Task: estimate the SevenNet-l3i5+D3(BJ) (machine-learned potential) result for BiS₆Sb₂Sc in R3m.
Answer: elastic constant C44 18.48 GPa and Poisson's ratio (Hill average) 0.288

Q: What does PET-OMat-S (machine-learned potential) give for HfTiNi₆ intermetallic in P-6m2?
A: The elastic constant C44 is 68.78 GPa, the Poisson's ratio (Hill average) is 0.313, the longitudinal speed of sound in a polycrystal is 5.519 km/s, the transverse speed of sound in a polycrystal is 2.882 km/s and the elastic Debye temperature is 416.1 K.

Task: estimate the PET-OMat-S (machine-learned potential) result for Zr₄AlSn intermetallic in I422.
Answer: elastic constant C44 79.10 GPa, Poisson's ratio (Hill average) 0.254, longitudinal speed of sound in a polycrystal 5.316 km/s, transverse speed of sound in a polycrystal 3.054 km/s and elastic Debye temperature 360.3 K

Q: What does MACE-MPA-0 (machine-learned potential) give for NbMoN in P4/nmm?
A: The elastic constant C44 is 76.86 GPa, the Poisson's ratio (Hill average) is 0.342, the longitudinal speed of sound in a polycrystal is 6.699 km/s, the transverse speed of sound in a polycrystal is 3.285 km/s and the elastic Debye temperature is 474.4 K.

Q: What does PET-OMat-S (machine-learned potential) give for WMoGa intermetallic in I4mm?
A: The elastic constant C44 is 90.17 GPa, the Poisson's ratio (Hill average) is 0.313, the longitudinal speed of sound in a polycrystal is 5.014 km/s, the transverse speed of sound in a polycrystal is 2.618 km/s and the elastic Debye temperature is 348.6 K.

Q: What does MACE-MPA-0 (machine-learned potential) give for PdAl₂ intermetallic in P-62m?
A: The elastic constant C44 is 40.36 GPa, the Poisson's ratio (Hill average) is 0.345, the longitudinal speed of sound in a polycrystal is 5.587 km/s, the transverse speed of sound in a polycrystal is 2.715 km/s and the elastic Debye temperature is 364.9 K.

Task: estimate the SevenNet-0 (machine-learned potential) result for Cu6ZnGe in P-6m2.
Answer: elastic constant C44 19.54 GPa, Poisson's ratio (Hill average) 0.409, longitudinal speed of sound in a polycrystal 4.128 km/s, transverse speed of sound in a polycrystal 1.619 km/s and elastic Debye temperature 235.3 K

Q: What does DFT-PBEsol give for the tin iridium fluoride SnIrF₆ in R-3?
A: The elastic constant C44 is 27.85 GPa, the Poisson's ratio (Hill average) is 0.203, the longitudinal speed of sound in a polycrystal is 2.433 km/s, the transverse speed of sound in a polycrystal is 1.485 km/s and the elastic Debye temperature is 198.0 K.

Task: estimate the DFT-PBEsol result for Al₂AsIn₂Sb₃ in R3m.
Answer: elastic constant C44 22.46 GPa, Poisson's ratio (Hill average) 0.286, Vickers hardness (empirical estimate) 3.829 GPa, longitudinal speed of sound in a polycrystal 4.120 km/s, transverse speed of sound in a polycrystal 2.256 km/s and elastic Debye temperature 240.6 K

Q: What does PET-OMat-S (machine-learned potential) give for BeMg₄SSe₄ in R3m?
A: The elastic constant C44 is 14.38 GPa, the Poisson's ratio (Hill average) is 0.339, the longitudinal speed of sound in a polycrystal is 4.865 km/s, the transverse speed of sound in a polycrystal is 2.401 km/s and the elastic Debye temperature is 277.4 K.

Q: What does DFT-PBEsol give for Ti₂WNi intermetallic in Fm-3m?
A: The elastic constant C44 is 83.08 GPa, the Drude plasma energy (mean over directions) is 3.326 eV, the resistivity times mean free path, ρλ (mean over directions) is 17.53 10⁻¹⁶ Ω m², the Poisson's ratio (Hill average) is 0.308, the longitudinal speed of sound in a polycrystal is 5.529 km/s and the transverse speed of sound in a polycrystal is 2.914 km/s.

Q: What does DFT-PBEsol give for Ca2AgInTe4 in I-42m?
A: The elastic constant C44 is -0.73 GPa.

Task: estimate the DFT (r2SCAN) result for Os in P63/mmc.
Answer: elastic constant C44 274.8 GPa, highest zone-centre vibration of the computed cell 221.3 cm⁻¹, Poisson's ratio (Hill average) 0.242, longitudinal speed of sound in a polycrystal 5.968 km/s, transverse speed of sound in a polycrystal 3.483 km/s and elastic Debye temperature 476.7 K
When it is measured, the C44 is 259.2 GPa (single crystal, 300 K), the Poisson's ratio is 0.253 (A3 (hcp)), the longitudinal speed of sound is 5750 m/s (polycrystal, 293 K), the transverse speed of sound is 3340 m/s (hcp) and the Debye temperature is 467 K (compiled low-temperature limit).

Q: What does DFT (r2SCAN) give for CaLaPdCu intermetallic in F-43m?
A: The elastic constant C44 is 22.62 GPa, the Poisson's ratio (Hill average) is 0.325, the longitudinal speed of sound in a polycrystal is 3.826 km/s, the transverse speed of sound in a polycrystal is 1.947 km/s and the elastic Debye temperature is 227.8 K.

Q: What does DFT-PBEsol give for LiTiPtTl intermetallic in F-43m?
A: The elastic constant C44 is 77.57 GPa, the Poisson's ratio (Hill average) is 0.338, the longitudinal speed of sound in a polycrystal is 4.068 km/s, the transverse speed of sound in a polycrystal is 2.012 km/s and the elastic Debye temperature is 267.0 K.

Task: estimate the DFT (LDA) result for Cd₂HgS₂Se in R3m.
Answer: elastic constant C44 14.16 GPa, Poisson's ratio (Hill average) 0.377, longitudinal speed of sound in a polycrystal 3.683 km/s, transverse speed of sound in a polycrystal 1.635 km/s and elastic Debye temperature 186.4 K

Q: What does PET-OMat-S (machine-learned potential) give for the hafnium nickel antimonide HfNi₆Sb in P4/mmm?
A: The elastic constant C44 is 91.78 GPa, the Poisson's ratio (Hill average) is 0.303, the longitudinal speed of sound in a polycrystal is 5.125 km/s, the transverse speed of sound in a polycrystal is 2.723 km/s and the elastic Debye temperature is 386.6 K.

Task: estimate the PET-MAD-S 1.6 (machine-learned potential) result for the calcium tin sulfide Ca₂SnS₃ in P-3m1.
Answer: elastic constant C44 46.87 GPa, Poisson's ratio (Hill average) 0.241, longitudinal speed of sound in a polycrystal 5.617 km/s, transverse speed of sound in a polycrystal 3.282 km/s and elastic Debye temperature 376.0 K

Task: estimate the PET-OMAD-S (machine-learned potential) result for the titanium niobium tungsten nitride TiNb₂WN₄ in P3m1.
Answer: elastic constant C44 175.2 GPa, Poisson's ratio (Hill average) 0.239, longitudinal speed of sound in a polycrystal 7.580 km/s, transverse speed of sound in a polycrystal 4.436 km/s and elastic Debye temperature 674.7 K

Task: estimate the PET-MAD-S 1.6 (machine-learned potential) result for AlAs₃Bi₃In₅ in P3m1.
Answer: elastic constant C44 19.94 GPa, Poisson's ratio (Hill average) 0.295, longitudinal speed of sound in a polycrystal 3.430 km/s, transverse speed of sound in a polycrystal 1.849 km/s and elastic Debye temperature 193.3 K

Task: estimate the DFT-PBEsol result for ScPdCuZn intermetallic in F-43m.
Answer: elastic constant C44 50.19 GPa, Drude plasma energy (mean over directions) 6.058 eV, resistivity times mean free path, ρλ (mean over directions) 8.686 10⁻¹⁶ Ω m², Poisson's ratio (Hill average) 0.390, longitudinal speed of sound in a polycrystal 4.609 km/s and transverse speed of sound in a polycrystal 1.959 km/s

Task: estimate the MACE-MPA-0 (machine-learned potential) result for Rh₄CuAl₅ intermetallic in P-6m2.
Answer: elastic constant C44 71.28 GPa, Poisson's ratio (Hill average) 0.308, longitudinal speed of sound in a polycrystal 5.258 km/s, transverse speed of sound in a polycrystal 2.771 km/s and elastic Debye temperature 382.6 K

Q: What does DFT-PBEsol give for Al₂As₅BGa₂ in R3m?
A: The elastic constant C44 is 39.78 GPa, the Poisson's ratio (Hill average) is 0.259, the Vickers hardness (empirical estimate) is 6.675 GPa, the longitudinal speed of sound in a polycrystal is 5.442 km/s, the transverse speed of sound in a polycrystal is 3.102 km/s and the elastic Debye temperature is 372.5 K.

Task: estimate the MACE-MPA-0 (machine-learned potential) result for TiPtAu in I4mm.
Answer: elastic constant C44 76.37 GPa and Poisson's ratio (Hill average) 0.344

Q: What does SevenNet-0 (machine-learned potential) give for Bi₄Hg₂SiSn in I-4?
A: The elastic constant C44 is 5.23 GPa, the Poisson's ratio (Hill average) is 0.428, the longitudinal speed of sound in a polycrystal is 2.194 km/s, the transverse speed of sound in a polycrystal is 0.777 km/s and the elastic Debye temperature is 78.23 K.

Task: estimate the PET-OMAD-S+D3(BJ) (machine-learned potential) result for the copper indium bromide CuInBr₄ in I-4.
Answer: elastic constant C44 13.26 GPa, Poisson's ratio (Hill average) 0.289, longitudinal speed of sound in a polycrystal 2.419 km/s, transverse speed of sound in a polycrystal 1.318 km/s and elastic Debye temperature 145.2 K

Task: estimate the PET-OMat-S (machine-learned potential) result for Mg2Hg2S3Se in P3m1.
Answer: elastic constant C44 15.29 GPa, Poisson's ratio (Hill average) 0.345, longitudinal speed of sound in a polycrystal 3.769 km/s, transverse speed of sound in a polycrystal 1.835 km/s and elastic Debye temperature 207.5 K

Q: What does PET-OMat-S (machine-learned potential) give for VNi₆Cd intermetallic in P4/mmm?
A: The elastic constant C44 is 94.73 GPa, the Poisson's ratio (Hill average) is 0.308, the longitudinal speed of sound in a polycrystal is 5.577 km/s, the transverse speed of sound in a polycrystal is 2.938 km/s and the elastic Debye temperature is 427.2 K.

Task: estimate the SevenNet-l3i5 (machine-learned potential) result for SrMgGa2 in R3m.
Answer: elastic constant C44 15.28 GPa, Poisson's ratio (Hill average) 0.288, longitudinal speed of sound in a polycrystal 3.291 km/s, transverse speed of sound in a polycrystal 1.795 km/s and elastic Debye temperature 199.8 K

Q: What does SevenNet-0 (machine-learned potential) give for HfTiNbPd intermetallic in P4mm (remark: doubtful: it relaxed to a cell whose proportions differ from the given one's by over 8%)?
A: The elastic constant C44 is 17.78 GPa, the Poisson's ratio (Hill average) is 0.445, the longitudinal speed of sound in a polycrystal is 4.214 km/s, the transverse speed of sound in a polycrystal is 1.328 km/s and the elastic Debye temperature is 172.0 K.

Q: What does PET-OMAD-S (machine-learned potential) give for Al₃As₂InN₂ in P3m1?
A: The elastic constant C44 is 25.53 GPa, the Poisson's ratio (Hill average) is 0.364, the Vickers hardness (empirical estimate) is 4.246 GPa, the longitudinal speed of sound in a polycrystal is 5.439 km/s, the transverse speed of sound in a polycrystal is 2.514 km/s and the elastic Debye temperature is 325.2 K.

Q: What does DFT-PBEsol give for RuGaGe in F-43m?
A: The elastic constant C44 is 27.36 GPa, the Drude plasma energy (mean over directions) is 6.937 eV, the resistivity times mean free path, ρλ (mean over directions) is 7.936 10⁻¹⁶ Ω m², the Poisson's ratio (Hill average) is 0.427, the longitudinal speed of sound in a polycrystal is 4.574 km/s and the transverse speed of sound in a polycrystal is 1.631 km/s.